Task: estimate the DFT (PBEsol) result for orthorhombic CoW₂B₂ (#71) (uniaxial [100] strain of -1%).
Answer: longest B–X distance (X = first-shell neighbor) 2.056 Å and mean transverse strain ε_trans 0.313 %

Task: estimate the PBE+D3(BJ) result for hexagonal PTaC₂ (#186).
Answer: mass per unit volume 8.480 g/cm^3, mean nearest-neighbour (NN) spacing 1.859 Å, lattice parameter along the a axis 3.037 Å, c-axis length 11.57 Å and average distance from the P site to its 3 nearest neighbors 1.825 Å

Task: estimate the DFT (PBEsol) result for CsTe2O6 (R-3m) (+2% biaxial strain in the (11-20) plane).
Answer: lattice parameter along the a axis 7.435 Å, c-axis length 18.69 Å, mass per unit volume 5.475 g/cm^3, mean nearest-neighbour (NN) spacing 2.101 Å, shortest center-to-vertex distance in the O coordination polyhedron 1.935 Å and longest O–X distance (X = first-shell neighbor) 2.123 Å
In the lab, unstrained CsTe2O6 (R-3m) shows a = 7.269, c = 18.303 Å (110 K, diffraction).

Q: What does DFT-LDA give for CdSn3S4 (P4mm)?
A: The cell volume per atom is 23.0 Å³ per atom.

Q: What does DFT (PBE) give for cubic Ni₈Zr₆Be₁₅ (#225)?
A: The magnetic moment is 0.00 μB/atom.

Task: estimate the DFT (PBEsol) result for VAlO3 (Pnma).
Answer: magnetic moment 0.40 μB/atom

Q: What does DFT (PBEsol) give for orthorhombic NiPtFe₂ (#65)?
A: The near-Fermi-level density of states (DOS, window half-width ≈ 0.2 eV) is 0.635 states/eV per atom, the ⟨v_F⟩ is 4.160 10⁵ m/s, the spin polarization near the Fermi level is -39.18 % and the maximum atom-resolved spin moment is 2.671 μB.

Task: estimate the PET-OMat-S (machine-learned potential) result for monoclinic ordered GaP₀.₈₇₅Sb₀.₁₂₅ (#8) (uniaxial [010] strain of +4.5%).
Answer: E_strained − E_unstrained 14.09 meV/atom and applied uniaxial stress (σ > 0 for tension) 4.492 GPa

Task: estimate the HSE06@PBE result for BaPbHf2O6 (P4/mmm).
Answer: computed minimum vertical band gap 4.983 eV

Task: estimate the PET-MAD-S 1.6 (machine-learned potential) result for orthorhombic ordered Sn₀.₅Ge₀.₅O₂ (#65) (uniaxial [001] strain of +3%).
Answer: lowest q = 0 optical phonon frequency ν_opt (minus sign if imaginary) 147.4 cm^-1

Q: What does r2SCAN meta-GGA give for rhombohedral AlCu₂Ag₂ (#160)?
A: The near-Fermi-level density of states (DOS, window half-width ≈ 0.2 eV) is 0.279 states/eV per atom.

Task: estimate the PET-OMat-S (machine-learned potential) result for orthorhombic Ni₃Au₃Fe₂ (#47).
Answer: bulk modulus B_0 162 GPa

Task: estimate the DFT-LDA result for tetragonal ordered Cs₀.₅Li₀.₅CuCl₃ (#119) (at p = 1.5 GPa).
Answer: computed band-gap energy 0.00 eV

Task: estimate the rev-vdW-DF2 result for tetragonal AlLiO₂ (#99) (in the LiGaO₂ lattice).
Answer: mean nearest-neighbour (NN) spacing 1.896 Å and average distance from the Al site to its 4 nearest neighbors 1.896 Å

Task: estimate the DFT (PBEsol) result for monoclinic Ru₅GeSi₂ (#10) (-2% biaxial strain parallel to (100)) (remark: doubtful: the average over energy may be far from the value at the Fermi level itself, and can even change the other way).
Answer: near-Fermi-level density of states (DOS, window half-width ≈ 0.4 eV) 0.739 states/eV per atom

Task: estimate the DFT-LDA result for trigonal Zn₂CdS₃ (#156).
Answer: cell volume per atom 20.1 Å³ per atom

Q: What does DFT (PBEsol) give for wurtzite GaN (#186) (+0.75% biaxial strain parallel to (0001))?
A: The strain component in the direction normal to (0001) is -0.357 %.

Q: What does r2SCAN+rVV10 give for orthorhombic ordered In₀.₇₅Ga₀.₂₅Sb (#25)?
A: The cell volume per atom is 33.1 Å³ per atom.

Q: What does DFT (PBE) give for cubic ordered Mg₀.₇₅Zn₀.₂₅O (#221) (remark: doubtful: it includes the strain energy of another functional's geometry)?
A: The energy relative to the R3̄m phase is -4.30 meV/atom.

Q: What does DFT (PBE) give for Pb3Ge13 (P3m1) (at 4 GPa)?
A: The relative volume variation is -6.956 %.

Task: estimate the MACE-MPA-0 (machine-learned potential) result for monoclinic ordered Ga₀.₃₇₅Al₀.₆₂₅N (#8) (-1.5% biaxial strain parallel to (001)).
Answer: cell volume per atom 10.8 Å³ per atom

Task: estimate the PET-MAD-S 1.6 (machine-learned potential) result for SnGeTe2 (C2/m) (+0.75% biaxial strain in the (100) plane).
Answer: cell volume per atom 30.0 Å³ per atom

Task: estimate the PW91 result for trigonal GaBNAs (#156).
Answer: near-Fermi-level density of states (DOS, window half-width ≈ 0.2 eV) 0.206 states/eV per atom

Q: What does PET-OMat-S+D3(BJ) (machine-learned potential) give for monoclinic AlGa₅Sb₆ (#8) (remark: without LO-TO splitting)?
A: The highest-frequency Γ mode without LO–TO splitting is 323 cm^-1.

Task: estimate the SCAN result for rhombohedral Nb₂CSi (#166).
Answer: near-Fermi-level density of states (DOS, window half-width ≈ 0.2 eV) 0.649 states/eV per atom and ⟨v_F⟩ 5.153 10⁵ m/s

Task: estimate the PET-OMat-S+D3(BJ) (machine-learned potential) result for monoclinic ordered Ta₀.₅Nb₀.₅N (#5).
Answer: cell volume per atom 10.8 Å³ per atom

Q: What does SCAN give for tetragonal Ni₆FeMn (#123)?
A: The magnetic moment is 1.35 μB/atom.

Q: What does MEAM (force field) give for rhombohedral Cu₄Ni (#166)?
A: The lowest q = 0 optical phonon frequency ν_opt (minus sign if imaginary) is 68.52 cm^-1.

Task: estimate the r2SCAN meta-GGA result for orthorhombic AuTe₂I (#51) (+3% biaxial strain in (010), no Poisson relaxation).
Answer: E_strained − E_unstrained 11.54 meV/atom and mean in-plane stress (negative in compression) 1.815 GPa

Task: estimate the HSE06@PBE result for GaAlAsSb (R3m) (+1% biaxial strain in the (0001) plane).
Answer: computed minimum vertical band gap 0.768 eV

Q: What does PW91 give for cubic ordered K₀.₅Na₀.₅ZnF₃ (#225) (uniaxial [001] strain of -1.5%)?
A: The cell volume per atom is 13.4 Å³ per atom.

Q: What does PBE+D3(BJ) give for a sheet of Ga2SeS (+2% uniaxial strain along a shortest lattice vector, other dimensions held) (remark: doubtful)?
A: The conduction band minimum below the vacuum level is 3.86 eV.